Computed values

## Be$_{3}$Se$_{4}$Zn in Cm
hybrid DFT (HSE06) results
calculated band gap: 3.4 eV

## Al$_{3}$As$_{5}$In$_{2}$ in Pmn2$_{1}$
hybrid DFT (HSE06) results
calculated band gap: 1.3 eV

## GaPtSe in P2$_{1}$/c
hybrid DFT (HSE06) results
calculated band gap: 0.6 eV

## Ca$_{11}$Ge$_{2}$Li$_{2}$Mg$_{21}$O$_{36}$ in P3m1
PBE0 results
calculated band gap: 3.0 eV

## Ge$_{11}$O$_{48}$Sn$_{12}$Te in P1
B3LYP results
calculated band gap: 1.8 eV

## HgMo2Te4 in P-3m1
HSE06+D3 results
calculated band gap: 1.0 eV

## HfZr2TiSi6Se2 in Amm2
DFT (r2SCAN) results
calculated band gap: 0.0 eV

## Pb2ScNbO6 in R3
hybrid DFT (HSE06) results
calculated band gap: 4.0 eV
observed: Pb2ScNbO6 (alloy, Pm-3m): band gap = 3.2 eV (optical absorption edge)

## InMgNaS$_{5}$Zn$_{2}$ in P2$_{1}$/m
DFT (r2SCAN) results
calculated band gap: 2.0 eV

## BaGeP$_{2}$ in P4$_{1}$2$_{1}$2
hybrid DFT (HSE06) results
calculated band gap: 1.5 eV

## AgAsO$_{3}$ in Fd$\bar{3}$m
hybrid DFT (HSE06) results
calculated band gap: 1.1 eV

## As$_{2}$In$_{12}$Mg$_{5}$P$_{20}$Sb$_{2}$Si$_{5}$Tl$_{2}$ in C2
G0W0 with spin-orbit coupling results
calculated band gap: 1.2 eV

## LiNaO$_{4}$W in P4$_{1}$22
DFT (r2SCAN) results
calculated band gap: 5.5 eV

## HgLa$_{2}$O$_{6}$Pd in P2$_{1}$/c
hybrid DFT (HSE06) results
calculated band gap: 2.4 eV

## Al$_{2}$O$_{9}$Rh$_{4}$ in P$\bar{3}$c1
hybrid DFT (HSE06) results
calculated band gap: 3.1 eV

## GaSi6P in R3m
DFT (r2SCAN) results
calculated band gap: 0.2 eV

## IrPtCu2Be4 in I4/mmm
DFT (r2SCAN) results
calculated band gap: 0.0 eV

## MoFeAs2 in P21/m, no spin
DFT (r2SCAN) results
calculated band gap: 0.0 eV

## BiHo$_{3}$S$_{6}$ in Ia$\bar{3}$
hybrid DFT (HSE06) results
remark: 4f levels left out
calculated band gap: 2.6 eV

## Ag$_{2}$LiS$_{4}$Sb in I$\bar{4}$
DD-RSH-CAM with spin-orbit coupling results
calculated band gap: 2.4 eV

## KSi$_{6}$W$_{3}$ in C2/m
r²SCAN+rVV10 results
calculated band gap: 0.0 eV

## zinc blende BrLi
hybrid DFT (HSE06) results
calculated band gap: 6.2 eV
observed: BrLi (Fm-3m): band gap = 7.6 eV

## Al$_{2}$TiZn in P4/mmm
revTPSS results
calculated band gap: 0.0 eV

## Be$_{24}$C$_{9}$N$_{4}$ in P$\bar{3}$m1
DFT (r2SCAN) results
calculated band gap: 0.0 eV

## MnAl7Nb8O31F in Pm
r²SCAN0 results
calculated band gap: 3.6 eV

## Mg3CdTe4 in P-43m
HSE06+D3 results
calculated band gap: 2.9 eV
observed: Mg3CdTe4 (alloy, F-43m): band gap = 2.8 eV (film)

## F$_{48}$PbSn$_{8}$Ti$_{7}$ in Fm$\bar{3}$m
hybrid DFT (HSE06) results
calculated band gap: 1.7 eV

## Sr7RuBi2 in Cmc21
r²SCAN+rVV10 results
calculated band gap: 0.0 eV

## OPb in Pbcm
hybrid DFT (HSE06) results
calculated band gap: 3.2 eV
observed: band gap = 2.7 eV (β-OPb massicot, orthorhombic)

## LaMn$_{2}$NSi in Cmcm
hybrid DFT (HSE06) results
calculated band gap: 0.1 eV

## Pt4Ge2SiB in P21
DFT-PBEsol results
calculated band gap: 0.0 eV

## CaO$_{3}$Zr in R$\bar{3}$
hybrid DFT (HSE06) results
calculated band gap: 6.5 eV